First-principles data

Formula	Space group	System	Method	Remark	Result	expt.
Si8C7Ge	Pm	neutral Si vacancy (site 4 of 8), 32-atom cell	GGA-PBE	-	average nearest-neighbor outward relaxation at the defect site 0.305 Å; largest displacement of a host atom 0.454 Å	-
SiO2	P1	N_O (site 6 of 8), site fraction 1/16	r²SCAN	doubtful: it includes the strain energy of another functional's geometry	substitution energy E_sub 5.19 eV	-
Pt3Au	C2/c	-	MACE-MPA-0 (machine-learned potential)	-	cell volume per atom 16.2 Å³ per atom	-
AlInGa6As8	Pm	-	MACE-MPA-0 (machine-learned potential)	-	cell volume per atom 24.4 Å³ per atom	-
HfGeO4	Cmmm	N substituting for O (next to 1 Ge and 2 Hf), 6.25% N	HSE06@PBE	-	calculated largest gap near EF 2.207 eV; calculated E_LUMO − E_HOMO 2.207 eV; net magnetic moment of the simulation cell (spin only) 1 μ_B; maximum spin magnetic moment on a single atom 0.256 μ_B	-
B1 GaN	-	(001) slab, t_film = 6.4 Å	HSE	-	ionisation energy 5.21 eV	GaN (P63mc): ionisation energy 7.5 eV (p-type; sum of electron affinity and band gap)
Al	Fm-3m	-	RPBE	-	cell volume per atom 16.7 Å³ per atom	volume 16.60 Å³/atom (diffraction)
ScTaPb3Ge	C2	-	r²SCAN	doubtful: it includes the strain energy of another functional's geometry	E_f 0.11 eV per atom	-
IrCo2Ag	Pmmm	(110) slab, t_film = 4.3 Å	GGA-PBEsol	-	magnetic moment per atom 1.17 μB/atom	-
InGaSe2	P3m1	two-dimensional crystal, N = 2 layers	r²SCAN	-	EA 4.51 eV	-
Cu7AgCd4	Amm2	-	GGA-PBE	doubtful: the cell and its end members may not have kept one structure	E_mix (ref. Cu2Cd and Ag2Cd, both P63/mmc) 14.36 meV/atom	-
SnGe2C3	Imm2	(010) slab, H-terminated 5.0 Å slab	HSE06@PBE	-	calculated minimum direct energy gap 3.491 eV	-
MgZnO2	R-3m	Cl substituting for O, 1 in 14	SevenNet-l3i5 (machine-learned potential)	-	substitution energy E_sub 4.04 eV	-
Pb4SSeTe2	C2/m	-	GGA-PBEsol	-	G_Hill 28.60 GPa; Hill-averaged Young's modulus 72.12 GPa; VRH Poisson's ratio 0.261; longitudinal wave velocity of the polycrystalline aggregate 3.273 km/s; polycrystalline shear wave velocity 1.862 km/s	-
NbSSe	-	P_Se in a sheet, P doping level: 14.3%	GGA-PBEsol	doubtful	work function 5.88 eV	-
PtPdSi2	P21/m	(010) slab, t_film = 7.1 Å	GGA-PBE	-	surface energy per unit area 1.38 J/m2	-
TaAl	R-3m	(10-10) surface, 6.8 Å film	GGA-PBEsol	doubtful: it includes the strain energy of another functional's geometry	surface energy per unit area 2.05 J/m2	-
β-Ge3N4	-	-	WC	-	calculated largest gap near EF 1.978 eV; calculated E_LUMO − E_HOMO 1.978 eV	-
TiMo6	C2/m	(110) slab, t_film = 8.6 Å	GGA-PBEsol	-	N(E) within ~0.2 eV of EF 0.911 states/eV per atom	-
FeSi-type PtAl	-	V_Pt[0], 32-atom host supercell	optB88-vdW	doubtful	N(E) within ~0.4 eV of EF 0.201 states/eV per atom	-
In5PAs4	Cm	V_In[0] (site 4 of 5), 30-atom host supercell	HSEsol	-	calculated E_LUMO − E_HOMO 0.000 eV	-
Au3Cu5Sn8	P2/m	Pb_Sn (site 3 of 4), site fraction 1/16	r²SCAN	-	N(E) within ~0.4 eV of EF 0.333 states/eV per atom	-
Si4Ge3C	P3m1	-	rSCAN	-	N(E) within ~0.4 eV of EF 0.103 states/eV per atom	-
ε-Ag3Sn	Pmmn	(100) slab, t_film = 7.3 Å	GGA-PBE	-	N(E) within ~0.2 eV of EF 0.319 states/eV per atom	-
HfZrS4	P2/m	two-dimensional crystal, N = 2 layers	PBE+D3(BJ)	-	directionally averaged hole effective mass (harmonic mean) 0.259 m_e	-
epsilon-TiO	-	(10-10) slab, t_film = 7.1 Å	r²SCAN	-	N(E) within ~0.2 eV of EF 0.610 states/eV per atom	-
NiFe	R-3m	(10-10) surface, 5.7 Å film	GGA-PBEsol	-	surface energy per unit area 2.66 J/m2	-
TaRu2Al	P4/mmm	Ag_Ru, site fraction 1/16	revPBE	doubtful: it includes the strain energy of another functional's geometry	substitution energy E_sub 2.41 eV	-
Cd2P3I	C2/c	-	GGA-PBEsol	-	cell volume per atom 23.4 Å³ per atom	Cd2P3I (Cc): volume 23.74 Å³/atom (diffraction)
In2Ga2TeS3	R3m	-	r2SCAN+rVV10+SOC	doubtful: it includes the strain energy of another functional's geometry	E_f -0.58 eV per atom	-
CrGe2SeS2	Immm	-	DFT-LDA	doubtful: the cell and its end members may not have kept one structure	E_mix (ref. CrGe2Se3 and CrGe2S3, both Immm) 5.981 meV/atom	-
CoNi2Si6	P-3m1	-	GGA-PBEsol	-	cell parameter a 3.765 Å; lattice parameter c 9.329 Å	-